Computed values

We ran HSE06 on strontium thioaluminate (SrAl2S4) (I-4, no. 82) and found that its calculated direct band gap is 5.04 eV, its D_calc is 2.61 g/cc and its energy above the convex hull of competing phases is 59 meV per atom.
We ran r2SCAN on TlEuS2 (R-3m) and found that its net spin moment is 0.0 μB/atom.
Measurements on F4MnNa (P21/c) find a volume of 12.81 Å³/atom (diffraction). When F4MnNa (C2/m, no. 12) (compare: structure) is calculated with LDA, the volume in the local-density approximation is 12.15 Å³ per atom, the E_form calculated within the LDA is -2.666 eV atom⁻¹ and the LDA max. site moment is 3.06 Bohr magnetons.
We ran r2SCAN+rVV10 on BiHgO2I (Pnma) and found that its ΔH_f is -0.8 eV atom⁻¹.
When F5Fe2 (C2/c, no. 15) is calculated with r2SCAN+U+rVV10, the maximum on-site magnetic moment is 4.05 Bohr magnetons, the magnetic polarization J is 0.00 T and the energy by which FM order is favored over the best competing order is -73 meV per magnetic atom.
We ran optB86b-vdW on HgGaI3Br (P-1) and found that its D_calc is 5.46 g/cc.
When CHfTi8 (P63/mmc, no. 194) is calculated with r2SCAN, the net spin moment is 0.0 μB/atom.
We ran r2SCAN on TbNi2Al5 (Immm) and found that its D_calc is 5.29 g/cc, its energy above the convex hull of competing phases is 9 meV per atom and its D(E_F) is 0.29 per eV per atom.
We ran r2SCAN+rVV10 on CdMg2Zr (R-3, no. 148) and found that its average volume per atom is 22 Å³ per atom.
When LiCaBi (P63mc) is calculated with r2SCAN+rVV10, the ΔH_f is -0.9 eV atom⁻¹.
We ran r2SCAN+rVV10 on Mn6Ni16Si7 (Fm-3m) and found that its ΔH_f is -0.5 eV atom⁻¹.
We ran r2SCAN0 on cubic perovskite caesium magnesium chloride (Pm-3m, no. 221) and found that its ΔH_f is -2.3 eV atom⁻¹.
When AlAs2Sc (I-42d, no. 122) is calculated with r2SCANh, the net spin moment is 0.0 μB/atom.
We ran r2SCAN on As4Fe2KNi2 (Pmma, no. 51) and found that its maximum on-site magnetic moment is 2.77 Bohr magnetons, its magnetic polarization J is 0.00 T, its absolute spin polarisation at the Fermi level is 0.0 % and its energy by which FM order is favored over the best competing order is -291 meV per magnetic atom.
When Fe5O8 (P-1, no. 2) is calculated with r2SCAN+U, the calculated direct band gap is 0.25 eV.
We ran PBEsol on Pr2Fe3Co6Si9 (I4/mmm) and found that its D_calc is 6.92 g/cc and its D(E_F) is 0.47 per eV per atom.
We ran HSEsol on CuRbTe2Zn (I-4m2, no. 119) and found that its net spin moment is 0.0 μB/atom.
When As2Ba2ClCo2 (I4/mmm, no. 139) (u: 8.1, double counting: following, kelvin: 600) is calculated with PBEsol+DMFT at 600 K with U = 8.1 eV, the minimum of the magnetic-ion character at the VBM and at the CBM (DMFT, 0 if gapless or if the gap is set by a wide band) is 0.0 %.
When Ni2Si3U (I4/mmm, no. 139) is calculated with r2SCAN, the net spin moment is 0.0 μB/atom.
We ran PBE on PdSi3Tb2 (Fmmm, no. 69) and found that its ΔH_f is -0.9 eV atom⁻¹.
When K2BaOsO6 (P21/c) is calculated with PBE, the D_calc is 4.84 g/cc and the cohesive energy (E_coh) is 4.74 eV atom⁻¹.
When calcium metaborate (CaB2O4) (Aea2, no. 41) is calculated with HSE06, the calculated energy band gap is 7.2 eV.
When Al2La3O5Si2 (Cmmm, no. 65) is calculated with PBE, the ΔH_f is -2.4 eV atom⁻¹.
When FeGe (C2/m) is calculated with PBE, the D_calc is 7.70 g/cc, the energy above the convex hull of competing phases is 28 meV per atom, the cohesive energy (E_coh) is 4.42 eV atom⁻¹ and the D(E_F) is 0.46 per eV per atom.